Calculations on CaIn2Te4 in I422 (-4.5% biaxial strain in the (001) plane) with HSE06 yield a calculated Eg (direct) of 1.458 eV, a directional harmonic mean hole mass ⟨1/mh*⟩⁻¹ of 0.395 m0, an energy relative to the unstrained structure of 26.10 meV per atom and a mean in-plane stress (negative in compression) of -2.959 GPa.
With CAM-B3LYP, we obtain for monoclinic C3H3BrN2O3 in P21/m a calculated Eg (direct) of 7.298 eV.
With r²SCAN, we obtain for Rb2TeCl4Br2 in I4/mmm (-0.8% uniaxial strain along [110]) a calculated Eg (direct) of 2.748 eV.
With MS2, we obtain for triclinic GaB4As3PSb in P1 a calculated Eg (direct) of 1.975 eV.
Calculations on cubic BiTlF6 in Fm-3m (+1.2% uniaxial deformation along [001]) with HSE06 yield a calculated Eg (direct) of 4.319 eV, an energy relative to the unstrained structure of 1.413 meV per atom and a uniaxial stress (tension positive) of 1.986 GPa.
Calculations on monoclinic Hg3SeTe2 in C2 with LC-ωPBE yield a calculated Eg (direct) of 5.726 eV.
With HSE06, we obtain for SrCaFeN2 in C2/m (-2.25% uniaxial strain along [100], other dimensions held) a calculated Eg (direct) of 2.254 eV, a maximum site-projected spin moment of 3.206 μB, an energy relative to the unstrained structure of 2.401 meV per atom and a uniaxial stress (tension positive) of -1.800 GPa.
With HSE06, we obtain for GaAl4As5 in I-4m2 (-1% uniaxial strain along [110]) a calculated Eg (direct) of 2.146 eV, a directional harmonic mean hole mass ⟨1/mh*⟩⁻¹ of 0.292 m0, an energy relative to the unstrained structure of 0.648 meV per atom and a uniaxial stress (tension positive) of -0.797 GPa.
With M05, we obtain for cubic LiBaCoH6 in F-43m a calculated Eg (direct) of 4.819 eV.
Calculations on rhombohedral Ag2ZrCl6 in R-3 with GW (G₀W₀@r2SCAN) yield a calculated Eg (direct) of 4.724 eV.
With HSE06, we obtain for tetragonal YIn2AlN4 in I4/mmm (in the ScIn2AlN4 lattice) a calculated Eg (direct) of 2.345 eV.
With DD-RSH-CAM, we obtain for K2NiF4-type Ba2ZrO4 (+3% shear, axes [001] and [100]) a calculated Eg (direct) of 6.059 eV.
Calculations on cubic tricalcium tungstate in Fm-3m (at 3 GPa) with PBE0@PBE yield a calculated Eg (direct) of 5.364 eV.
Calculations on orthorhombic GaAlPAs in Pmm2 (-2% biaxial strain parallel to (001)) with WC yield a calculated Eg (direct) of 1.397 eV.
Calculations on monoclinic C6H5NS3 in P21/m (at 1 GPa) with HSE06+D3(BJ) yield a calculated Eg (direct) of 1.908 eV and a directional harmonic mean hole mass ⟨1/mh*⟩⁻¹ of 1.782 m0.
With HSE06, we obtain for trigonal Ga2AsSb in P3m1 (in the Ga2PSb lattice) a calculated Eg (direct) of 0.166 eV. When unstrained GaAs0.5Sb0.5 (alloy, F-43m) is measured, the band gap is 0.81 eV.
With GGA-PBEsol, we obtain for kyanite (Al2SiO5) in P-1 (+2% biaxial strain in the (001) plane) (remark: doubtful: a label or description may not fit the structure that was computed) a calculated Eg (direct) of 5.346 eV. Experimentally, unstrained Al2SiO5 (kyanite, P-1) has a band gap of 9.4 eV (300 K, normal-incidence specular reflectance).
Calculations on C2N4O4Te3 in C2/c with optB86b-vdW yield a calculated Eg (direct) of 0.755 eV.
Calculations on trigonal WMo2S2Se2Te2 in P3m1 (-3% biaxial strain parallel to (0001), zero out-of-plane strain) with PBE0 yield a calculated Eg (direct) of 1.499 eV.
Calculations on monoclinic In4AlAs5 in Cm with r²SCAN yield a calculated Eg (direct) of 0.498 eV.
Calculations on Hg4P2BrCl in I-4 with vdW-DF2 yield a calculated Eg (direct) of 0.495 eV.
With HSE06, we obtain for orthorhombic antiperovskite Sr3SiO (+2.25% shear, axes [010] and [001]) a calculated Eg (direct) of 0.840 eV. In the lab, Sr3SiO (Pnma) shows an optical gap of 0.84 eV (from a Tauc plot for a direct gap, at room temperature, by diffuse reflectance, on a pressed powder).
With HSEsol, we obtain for monoclinic Sr2AuBiO6 in C2/m a calculated Eg (direct) of 2.961 eV and a directional harmonic mean hole mass ⟨1/mh*⟩⁻¹ of 2.171 m0.
With GW (G₀W₀@r2SCAN), we obtain for trigonal LaInWO6 in P312 a calculated Eg (direct) of 4.423 eV.
With PBEsol0, we obtain for trigonal Mg3Hg3Se5Te in P3m1 a calculated Eg (direct) of 0.831 eV.
Calculations on Sb3P5O14 in P-1 with r2SCAN0 yield a calculated Eg (direct) of 4.896 eV.
Calculations on tetragonal BaCa2GaO4F in I4/mcm with GGA-PBEsol yield a calculated Eg (direct) of 4.344 eV.
With HSEsol, we obtain for tetragonal KLaSn2O6 in P4/mmm a calculated Eg (direct) of 3.618 eV.
With HSE06, we obtain for h-boron nitride (+1% uniaxial deformation along [1-100]) a calculated Eg (direct) of 4.775 eV. In experiments on BN (hexagonal layered, P63/mmc), the smallest direct gap is 6.36 eV (film, 300 K, photocurrent excitation spectroscopy).
With HSE06, we obtain for monoclinic Cd3Be3SSe5 in Cm a calculated Eg (direct) of 2.548 eV.
With HSE06+D3, we obtain for trigonal SnPt4S3Se7 in P3m1 a calculated Eg (direct) of 1.165 eV.
With optB88-vdW, we obtain for triclinic C7H3ClN2O2 in P-1 a calculated Eg (direct) of 2.712 eV.